Simulation summary

* Pb₂HfTiO₆ in Pmm2, under biaxial strain of -1% in the (100) plane: DFT-PBEsol computed band-gap energy 2.27 eV
* SnZnO2 in Pm, at 4 GPa: DFT-HSE06 (remark: doubtful: the step to a band edge, which was taken from another method's bands, may not hold here) computed band-gap energy 0.27 eV
* PdNiSi₂ in Pmm2: DFT-PBEsol computed band-gap energy 0.00 eV
* ScInO3 in Cm: DFT-HSE06 computed band-gap energy 3.78 eV
* BiSb in F4̄3m: HSE03 computed band-gap energy 0.00 eV
* La2OSe2 in P21/c, -0.8% biaxial strain in the (001) plane: DFT-PBEsol computed band-gap energy 2.03 eV
* PbZnSnSe₄ in I4̄, -1% [001] uniaxial strain: DFT (LDA) computed band-gap energy 0.53 eV
* BAl₃As₃Sb in Ima2: PBE+D3(BJ) computed band-gap energy 0.00 eV
* SbNb₂AsO₁₀ in Pm, under biaxial strain of +3.6% in the (001) plane: DFT-r2SCAN (remark: doubtful: the gap is so narrow that the bands may be crossed or inverted) computed band-gap energy 0.02 eV
* SnSi₄CGe₄ in Cm, under biaxial strain of -0.8% in the (001) plane: DFT-PBEsol computed band-gap energy 0.00 eV
* PdPt₃Ni₄Si₈ in Pm: DFT (LDA) computed band-gap energy 0.00 eV
* SiGe in F4̄3m, using the SiSn cell parameters: PBEsol0 (remark: doubtful: the run may have ended in a false, metastable or unconverged electronic or spin state) computed band-gap energy 0.00 eV; vs measured: Si0.5Ge0.5 (alloy, amorphous): optical gap 1.45 eV (film, hydrogenated a-Si,Ge:H, about 50 at.% Ge, glow discharge, Tauc plot)
* TiSTe, 2D slab, using the HfSTe cell parameters: HSEsol computed band-gap energy 0.54 eV
* YLuAl2O6 in P-3m1, +2% biaxial strain in the (10-10) plane, other dimensions held: DFT-r2SCAN computed band-gap energy 4.03 eV
* TiO₂-II in Pbcn: DFT-PBE computed band-gap energy 2.58 eV; vs measured: TiO2 (Pbcn): band gap 3.18 eV (powder, nanostructure, valence-loss EELS and UV-VIS diffuse reflectance)
* In₁₂P₆As₃BiSb₂ in P1: DFT-PBE computed band-gap energy 0.00 eV
* layered LiNbO₂, under biaxial strain of +2% in the (112̄0) plane: GW (G0W0@PBE) computed band-gap energy 2.25 eV
* Ti₂Pt₂SiGe in P4̄m2, biaxially strained by +1.6% in the (001) plane, cell otherwise fixed: optB88-vdW computed band-gap energy 0.90 eV
* MoNbTi₂O₈ in C2/m, under biaxial strain of -2% in the (010) plane: DFT-PBE computed band-gap energy 0.00 eV
* Sn₂SiGeS₄Se₄ in C2: PBEsol0 computed band-gap energy 3.42 eV
* Cd2SSe in R3m, +3% biaxial strain in the (0001) plane, other dimensions held: PBE+D3(BJ) computed band-gap energy 0.62 eV
* Na₂Hf₃Cl₈ in R3m, under biaxial strain of +3% in the (112̄0) plane: PBE0@PBE computed band-gap energy 1.57 eV
* tetragonal Ag₂HgI₄: DFT-PBEsol computed band-gap energy 1.10 eV; vs measured: Ag2HgI4 (I-4): band gap 2.45 eV (nanostructure, diffuse reflectance)
* SbBN₂ in P6̄m2: DFT-PBE computed band-gap energy 0.00 eV
* InGaS₂, 2D slab: DFT (LDA) computed band-gap energy 1.83 eV
* Sc2InN3 in P-3m1: HSEsol computed band-gap energy 2.08 eV
* In₂AlNSb₂ in P3m1: DFT-HSE06 computed band-gap energy 0.00 eV
* WMo₂Te₆ in P3m1: PBE0@PBE computed band-gap energy 1.84 eV
* KCoNiIn₉ in P6̄m2, under biaxial strain of +2.4% in the (101̄0) plane: TPSS computed band-gap energy 0.00 eV
* MgNiClBr₃, 2D slab: HSE03 computed band-gap energy 3.20 eV
* BiSbS₃ in Cm: PBE+rVV10L computed band-gap energy 0.57 eV
* RbCl in Fm3̄m, using the KCl cell parameters: DFT-HSE06 computed band-gap energy 6.96 eV; vs measured: unstrained RbCl (NaCl type, Fm-3m): band gap 8.2 eV